DFT results

Crystal  Space group  Case  experimental value  Method  Remark  Average volume per atom [Å^3/atom]
CsH$_{3}$Cu$_{2}$S$_{2}$O$_{10}$  C2/m  -  -  DFT-r2SCAN  -  12.5
ZrTiTa$_{2}$N$_{4}$  Pmm2  +1% isotropic strain within the (001) plane  -  DFT-r2SCAN  -  10.9
TaWTi$_{2}$C$_{4}$  C2/m  -  -  DFT-PBEsol  -  10.2
ordered CdSe$_{0.8}$Te$_{0.2}$  R3m  -  -  DFT-r2SCAN  -  30.1
Sc$_{3}$CoPt$_{2}$  P4/mmm  -  -  CHGNet 0.3.0 (machine-learned potential)  doubtful: it relaxed to a cell whose proportions differ from the given one's by over 8%  17.1
C$_{6}$H$_{3}$F$_{5}$O$_{3}$Se  P$\bar{1}$  at 0.5 GPa  -  r²SCAN+D3(BJ)  -  10.9
C$_{2}$Br$_{3}$N  Cmc2$_{1}$  at 3 GPa  -  r²SCAN+D3(BJ)  -  19.8
B2 RuAl  Pm$\bar{3}$m  +0.8% isotropic strain within the (110) plane  unstrained RuAl (Pm-3m): volume = 13.39 Å³/atom (diffraction)  LAK  -  13.7
Co$_{4}$Ga$_{3}$Ge  R3  -  -  MACE-MPA-0 (machine-learned potential)  -  12.5
scheelite-type YVO$_{4}$  -  uniaxial strain ∥ [001]: -3%  unstrained YVO4 (I41/amd): volume = 13.28 Å³/atom (diffraction)  DFT-r2SCAN  -  11.7
IrRu$_{5}$  Cmmm  at 6 GPa  -  DFT-PBEsol  -  13.2
SnTe  Pnma  uniaxial strain ∥ [010]: -0.5%  unstrained SnTe (Fm-3m): volume = 31.55 Å³/atom (diffraction)  BEEF-vdW  -  35.5
Co2PtPd  P4/mmm  spins alternating (100) planes  -  DFT (LDA)  -  12.4
Cd$_{2}$TiO$_{4}$  P4$_{3}$22  -  -  MACE-MPA-0 (machine-learned potential)  -  13.5
Mg$_{12}$Zn$_{2}$In$_{3}$Ga  P$\bar{6}$  +3% isotropic strain within the (10$\bar{1}$0) plane  -  DFT-r2SCAN  -  21.7
CaCuAuSn$_{2}$  Cm  -  -  DFT-PBEsol  -  22.4
ordered Zn$_{0.5}$Cd$_{0.5}$Se$_{2}$  P2$_{1}$/c  -  -  DFT-PBEsol  -  22.1
LiZrCoSi  F$\bar{4}$3m  -  -  DFT-r2SCAN  -  13.1
YZnIn  P$\bar{6}$m2  -  -  DFT-r2SCAN  -  22.6
AuNi$_{2}$InSn$_{4}$  P$\bar{3}$m1  +1% isotropic strain within the (11$\bar{2}$0) plane  -  PET-MAD-S 1.6 (machine-learned potential)  -  20.9
La$_{3}$B$_{2}$C$_{2}$N$_{2}$  C2/m  -0.5% isotropic strain within the (100) plane  -  CHGNet 0.3.0 (machine-learned potential)  -  16.0
Ti$_{4}$MoCu$_{3}$  P4/mmm  uniaxial strain ∥ [100]: -0.8%  -  DFT-r2SCAN  -  14.8
Ga7AlTe3Se5  P3m1  at 2 GPa  -  r²SCAN+D3(BJ)  -  25.2
PtCo2GeSi2  Amm2  -  -  DFT-HSE06  -  13.4